Simulation summary

ordered Mg2SI1.5Br0.5 [Cm], constrained to the Mg4Se2I3Br lattice; HSE06+D3(BJ); calculated direct band gap: 3.461 eV; direction-averaged hole mass mh (harmonic mean): 0.548 m0
ordered PbS0.25Te0.75 [P4/mmm], uniaxial strain ε = +2% along [001]; optPBE-vdW; calculated direct band gap: 0.346 eV
La2Hf2O5Se2 [I4/mmm], -0.75% biaxial strain in the (001) plane; HSE; calculated direct band gap: 2.742 eV
TiSOCl6 [P-1]; r²SCAN+rVV10; calculated direct band gap: 2.745 eV
Li2CdSiS2Se2 [Cc], -0.75% biaxial strain in the (001) plane; GGA-PBEsol; calculated direct band gap: 2.007 eV
C10H10O2S2 [C2/c], +0.75% biaxial strain in the (010) plane; HSE06+D3; calculated direct band gap: 4.774 eV; strain energy per atom: -0.029 meV atom⁻¹; mean in-plane stress σ∥ (positive = tensile): 0.161 GPa
InGaO3 [Cmc21], -1% biaxial strain in the (010) plane; HSE06+D3; calculated direct band gap: 3.641 eV; strain energy per atom: 2.254 meV atom⁻¹; mean in-plane stress σ∥ (positive = tensile): -2.793 GPa; vs lab value: unstrained InGaO3 (β-Ga2O3 type, C2/m): band gap 3.3 eV (approximate)
monoclinic As2Te3, uniaxial strain ε = +2% along [001]; HSE06+D3(BJ); calculated direct band gap: 0.888 eV; vs lab value: unstrained As2Te3 (monoclinic, C2/m): band gap 1.0 eV (0 K)
SrLa2Te2F4 [I4/mmm], +1% uniaxial strain along [001]; PBEsol+D3; calculated direct band gap: 0.806 eV
CaWO4 [R-3m]; M06-SX; calculated direct band gap: 4.390 eV
Ca4Bi4O8IBr3 [Cm], -1.5% biaxial strain in the (010) plane; MS-PBEl; calculated direct band gap: 3.538 eV
SiO2 [Cc], +0.75% isotropic strain within the (001) plane; HSE; calculated direct band gap: 7.386 eV; vs lab value: unstrained SiO2 (P42/mnm): optical gap 8.75 eV (single crystal, 290 K, optical absorption threshold)